Calculations on tetragonal LiTlBi₂ (P4/mmm) with r2SCAN+rVV10 yield a density of 9.61 g cm⁻³, a ΔE vs. competing phases of 16 meV/atom, a cohesive energy of 2.47 eV per atom and a DOS at the Fermi level of 0.38 per eV per atom.

Calculations on cubic LuGaTe₂ (Fd3̄m) with a learned potential, quasi-harmonic to first order, on a structure that the potential relaxed and DFT didn't yield a thermal expansion coefficient along the c axis at room temperature from a machine-learned potential of 17.3 ×10⁻⁶ K⁻¹.

With r2SCAN, we obtain for tetragonal Ca₂Au₂Pb (P4/mbm) a volume of 24.9 Å³/atom. When Ca2Au2Pb (P4/mbm) is measured, the volume is 24.72 Å³/atom (293 K, diffraction).

Calculations on triclinic Cs₂Pb₂Si₄O₁₁ (P1̄) with r2SCAN yield a net spin moment of 0.00 μB per atom.